Computed values

Compound  Space group  Case  Theory  Remark  Result  experimental value
NbLaSe4  C2/c  -  mTASK  -  hole effective mass m_h* harmonically averaged over directions 0.330 m_0  -
Hf4RhAg  P4/mmm  -  PBEsol  -  K_0 140 GPa  -
Sn2Ir2Ag  P-3m1  -  PBEsol  -  product of resistivity and electron mean free path in the ab plane 8.714 10⁻¹⁶ Ω m²; ρ × λ parallel to the c axis 21.49 10⁻¹⁶ Ω m²; ν_VRH 0.388; isotropic aggregate V_P 4.018 km/s; shear sound speed (polycrystalline) 1.717 km/s; Debye temperature from elastic constants 217.7 K  -
Mo3TiB4  Pmm2  -  PBEsol  -  ΔE_f -0.72 eV/atom  -
MoSTe  Cm  -1.5% uniaxial strain along [010]  r2SCAN+D3(BJ)  -  ΔE vs. the undeformed cell 2.530 meV atom⁻¹; uniaxial stress (+ tensile, − compressive) -2.501 GPa  -
PbAg2Cl4  C2/m  with the lattice vectors of Ag2PbBr4  DD-RSH-CAM  -  calculated lowest direct bandgap 5.392 eV  -
MgBe3C8  Immm  -  rVV10  doubtful: the cell and its end members may not have kept one structure  ΔE_mix vs. P42/mnm MgC2 and P42/mnm BeC2 64.99 meV atom⁻¹  -
ScTe2  C2/m  -  BEEF-vdW  -  calculated electronic band gap 0.00 eV  -
BaSrSi8O18  P312  -  SevenNet-0 (machine-learned potential)  -  G_VRH 65.72 GPa; Hill-averaged Young's modulus 168.1 GPa; ω_max(Γ) of the simulation cell 1130 cm⁻¹; ΔE_mix vs. P-6c2 BaSi4O9 and P-6c2 SrSi4O9 1.510 meV atom⁻¹; ν_VRH 0.279; isotropic aggregate V_P 7.819 km/s  -
Pd3PtTi2  Pmm2  -  PET-OMAD-S (machine-learned potential)  without LO-TO splitting  highest-frequency Γ mode without LO–TO splitting 237 cm⁻¹  -
LuAlTa2O8  Cmmm  -  WC  -  calculated lowest direct bandgap 2.334 eV  -
Ge6SSe4Te  P3m1  -  HSE06  -  calculated lowest direct bandgap 0.851 eV; hole effective mass m_h* harmonically averaged over directions 0.417 m_0  -
Ti6PtAu  Pm-3  -  HSE06  doubtful: it includes the strain energy of another functional's geometry  ΔE_f -0.52 eV/atom  -
Ca6CuAu2Bi3  Immm  -  PBEsol  -  ΔE_f -0.71 eV/atom  -
ordered VS1.5Se0.5  Pm  with the lattice vectors of Mo2S3Se  r2SCAN+rVV10  -  max. atomic spin moment m_s 1.010 Bohr magnetons  -
ordered MgS0.2Se0.8  I4/mmm  (001)-plane biaxial strain: -0.75%  BEEF-vdW  -  ΔE vs. the undeformed cell 0.982 meV atom⁻¹; mean in-plane stress (negative in compression) -1.026 GPa  -
InLi5O4  P2/m  -  SevenNet-l3i5 (machine-learned potential)  -  ΔE_f -1.79 eV/atom  -
ZrScBa2O6  Fm-3m  -  PET-OMAD-S (machine-learned potential)  -  mean atomic volume 14.5 Å³/atom  -
LuYLaF3Br6  Cm  -  r2SCAN+D3(BJ)  doubtful  hole effective mass m_h* harmonically averaged over directions 1.531 m_0  -
MoVS2Se2  P3m1  at 2 GPa  optB86b-vdW  -  density of states N(E) averaged over approximately E_F ± 0.2 eV 0.336 states/eV per atom; spin polarization ratio near the Fermi energy -35.10 %; max. atomic spin moment m_s 0.684 Bohr magnetons  -
Mg2BaAs2  I4/mmm  -  PBEsol  -  wavenumber of the lowest-lying optical phonon at the Brillouin zone centre (negative if imaginary) 57.24 cm⁻¹; orientation-averaged phonon thermal conductivity at 300 K 3.016 W m-1 K-1; lattice contribution to the thermal conductivity normal to the c axis at 300 K 3.682 W m-1 K-1; c-axis κ_lat at 300 K 1.686 W m-1 K-1; orientation-averaged phonon thermal conductivity at 300 K for isotopically pure material 3.171 W m-1 K-1  -
Mg2Cd4Se5Te  P3m1  P = 0.5 GPa  mBEEF  -  mean atomic volume 29.0 Å³/atom  -
InLaAgSr  P4mm  with the lattice vectors of SrMgLaIn  HSE06  -  calculated electronic band gap 0.00 eV  -
Rb3TeF  Pm-3m  under biaxial strain of +3% in the (001) plane, other dimensions fixed  PET-OMAD-S (machine-learned potential)  -  ΔE vs. the undeformed cell 7.911 meV atom⁻¹; mean in-plane stress (negative in compression) 1.239 GPa  -
Ga2FeSe4  I-42m  -  r²SCAN  -  magnetization M 0.00 μ_B/atom  -
MnLiBr4  I-4  -  PBEsol  -  calculated electronic band gap 0.76 eV  -
GaScRb2Br6  R-3  -  r²SCAN  -  lattice parameter a 8.040 Å; c 18.59 Å; calculated density 3.662 g/cm3; mean NN distance 2.860 Å  -
A15 IrMo3  -  P = 5 GPa  BEEF-vdW  -  density of states N(E) averaged over approximately E_F ± 0.2 eV 1.163 states/eV per atom  -
MnP-type NiSi  Pnma  -1% uniaxial strain along [001]  HSE06  -  mean atomic volume 11.7 Å³/atom  unstrained NiSi (Pnma): volume 12.15 Å³/atom (diffraction)
BeHg3Te4  P3m1  -  SevenNet-0 (machine-learned potential)  -  mean atomic volume 32.6 Å³/atom  -
AlB2-type ZrB2  -  -  PET-OMAD-S (machine-learned potential)  -  mean atomic volume 10.1 Å³/atom  volume 10.18 Å³/atom (diffraction)
Co2Si3  P-3m1  -  PBEsol+DMFT  -  largest long-lived d-shell local moment in the paramagnetic state 0.060 Bohr magnetons; max. instantaneous d moment 1.289 Bohr magnetons; quasiparticle mass renormalisation 1.167  -